DFT results

Calculations on TaCoIr$_2$ [I-4m2] with optB88-vdW (remark: doubtful: it includes the strain energy of another functional's geometry) yield an energy of formation of -0.43 eV/atom.
Calculations on BeMg$_3$STe$_3$ [R3m] with GGA-PBEsol yield a mean electron mass of 0.23 m_e.
Calculations on Pd$_5$Ag$_3$ [Cmmm] (+1.6% [010] uniaxial strain, lateral dimensions fixed) with r²SCAN yield a density of states within about 0.2 eV of the Fermi level of 0.736 states/eV per atom, an energy relative to the unstrained cell of 2.126 meV/atom and a uniaxial stress, positive in tension of 2.796 GPa.
In experiments on SiP (Cmc21) at ambient pressure, the band gap is 1.71 eV. Calculations on SiP [R-3m] (3 GPa) with revPBE0 yield a theoretical smallest direct gap of 3.222 eV.